Simulation summary

Experiment gives AlCe3 (P63/mmc) a volume of 29.27 Å³/atom (diffraction). When hexagonal AlCe3 is calculated with PBE0, the cell volume per atom is 30.2 Å3/atom. When NbCo2 (Fd-3m) is measured, the volume is 12.95 Å³/atom (diffraction). We ran HSE06 on C15 NbCo2 (Fd-3m) and found that its cell volume per atom is 13.7 Å3/atom. We ran LDA on Sc5Ge3 (P6_3/mcm) and found that its cell volume per atom is 18.9 Å3/atom. We ran LDA on vacancy-ordered double perovskite Cs2SnBr6 (Fm-3m) and found that its cell volume per atom is 32.1 Å3/atom.